DFT results

[HSE06+D3(BJ)] AsS₂ (P2₁): theoretical electronic band gap = 2.1 eV
[B3PW91] InSb₂S (P1̄), lattice fixed to that of InSb₂Se: theoretical electronic band gap = 1.4 eV
[r2SCAN] Cu5Pd (R32): theoretical electronic band gap = 0.0 eV
[HSE06] fluorite-type SrCl2 (Fm-3m), +1.2% biaxial strain in the (111) plane: theoretical electronic band gap = 6.4 eV [measured: unstrained SrCl2 (Fm-3m): band gap 7.5 eV (Cl K and L2)]